{"formula": "O8Ti3Zr", "sg": "Cmmm", "xc": "HSE03", "theoretical minimum direct band gap [eV]": 3.474}
{"formula": "CrBr2", "sg": "P-1", "case": "+1% biaxial strain in the (001) plane, other dimensions held", "xc": "PBE+D3(BJ)", "orientationally averaged effective hole mass (harmonic average) [mₑ]": 2.288, "largest atomic spin magnetic moment [Bohr magnetons]": 3.392, "strain energy [meV per atom]": 0.664, "average in-plane normal stress (+ tensile, − compressive) [GPa]": 0.632}
{"formula": "zinc blende InP", "sg": "F-43m", "case": "+0.75% strain applied along the [110] axis", "xc": "PET-MAD-S 1.6 (machine-learned potential)", "strain energy [meV per atom]": 0.247, "uniaxial stress (+ tensile, − compressive) [GPa]": 0.510}
{"formula": "Ag2Li2NbO12Ta3", "sg": "R3", "case": "keeping the Na2Li2Ta3NbO12 lattice", "xc": "DFT (PBEsol)", "theoretical band gap Eg [eV]": 2.04}
{"formula": "Cu3InO2", "sg": "Pmma", "xc": "DFT (r2SCAN)", "atomic volume [A^3/atom]": 15.5}
{"formula": "O5SbTa", "sg": "Amm2", "xc": "SevenNet-l3i5 (machine-learned potential)", "wavenumber of the lowest-lying optical phonon at the Brillouin zone centre (negative if imaginary) [cm^-1]": 35.19}
{"formula": "Be3MgO4", "sg": "I-42m", "case": "-1% isotropic strain within the (100) plane", "xc": "DFT (PBE)", "atomic volume [A^3/atom]": 8.1}
{"formula": "Al5As2P3", "sg": "I-4m2", "case": "keeping the Ga5P3As2 lattice", "xc": "hybrid DFT (HSE06)", "theoretical band gap Eg [eV]": 2.17}
{"formula": "Cu2NiZn", "sg": "P4/mmm", "xc": "MS2", "atomic volume [A^3/atom]": 11.4, "measured": "volume 12.01 Å³/atom (diffraction)"}
{"formula": "HfPtSe3Te", "case": "freestanding sheet, biaxial strain ε∥ = +1.6%", "xc": "DFT (PBEsol)", "strain energy [meV per atom]": 3.953, "average in-plane stress σ2D (+ tensile, − compressive) [N/m]": 1.096}
{"formula": "PTa", "sg": "I41md", "xc": "PET-MAD-S 1.6 (machine-learned potential)", "bulk modulus K [GPa]": 169, "measured": "bulk modulus 225 GPa (synchrotron XRD in a diamond anvil cell)"}
{"formula": "antifluorite Li2Se", "sg": "Fm-3m", "xc": "DFT (PBE)", "atomic volume [A^3/atom]": 18.1, "measured": "volume 18.05 Å³/atom (diffraction)"}